Formula & Space group & System & Functional & Remark & Result & lab value \\
\hline
orthorhombic RhNiAgIr$_3$ & Amm2, No. 38 & - & SCAN & - & density of states within about 0.2 eV of the Fermi energy 1.268 states/eV per atom & - \\
beta-InSe & P6$_3$/mmc, No. 194 & -1% uniaxial strain along [0001] & LDA & - & strain energy per atom 0.410 meV/atom; uniaxial normal stress (compression negative) -0.470 GPa & - \\
rhombohedral Cr$_2$AlC & R3m, No. 160 & - & HSE06 & - & formation enthalpy 0.33 eV per atom & - \\
cubic ZrRh$_2$Ga & Fm$\bar{3}$m, No. 225 & - & PBEsol & - & density ρ 9.960 g/cm3; mean nearest-neighbor separation 2.708 Å; unit cell dimension a 6.254 Å; ⟨d$_{NN}$⟩ (Rh site, 8-fold coordination) 2.708 Å & - \\
HfZr3Ti3In & P3m1 & - & PBEsol & - & V/N 19.9 Å³/atom & - \\
monoclinic Au$_8$AgSn$_2$ & C2/m, No. 12 & -1.5% uniaxial strain along [100] & PBEsol & - & density of states within about 0.4 eV of the Fermi energy 0.296 states/eV per atom; strain energy per atom 0.777 meV/atom; uniaxial normal stress (compression negative) -0.929 GPa & - \\
monoclinic MnIn$_2$S$_2$Se$_2$ & C2, No. 5 & spins parallel & HSE03 & - & net spin moment 0.71 Bohr magnetons per atom & - \\
tetragonal U$_2$Pt$_2$In & P4/mbm, No. 127 & - & HSE06 & not the ground state & calculated VBM–CBM gap 0.00 eV & band gap 0 eV (U3Si2 type, a metal, no gap) \\
AlGaN2 & P3m1 & at 3 GPa & LDA & - & calculated E$_g$^dir 3.127 eV & - \\
rhombohedral ordered Cd$_{0.75}$Zn$_{0.25}$S & R$\bar{3}$m, No. 166 & - & r2SCAN & - & 50th-percentile optical transition energy 5.057 eV & - \\
As2S7 & P-1 & - & r2SCAN+D3(BJ) & - & formation enthalpy -0.03 eV per atom & - \\
beta-GaS & P63/mmc & at 1 GPa & rev-vdW-DF2 & - & V/N 21.0 Å³/atom & GaS (P63/mmc) at ambient pressure: volume 21.57 Å³/atom (diffraction) \\
In2B2N3As & Imm2 & - & HSEsol & - & calculated VBM–CBM gap 0.68 eV & - \\
monoclinic Bi$_2$YInO$_6$ & Pc, No. 7 & - & r2SCAN & - & electron effective mass 1.25 m_e & - \\
monoclinic Mg$_3$Nb$_2$O$_8$ & C2/m, No. 12 & -2% uniaxial strain along [100] & MACE-MPA-0+D3(BJ) (machine-learned potential) & - & V/N 12.0 Å³/atom & - \\
orthorhombic Au$_6$ZnGa & Cmmm, No. 65 & +0.75% shear strain between [010] and [100] & PBEsol & - & density of states within about 0.2 eV of the Fermi energy 0.290 states/eV per atom; strain energy per atom 0.139 meV/atom; shear stress 0.343 GPa & - \\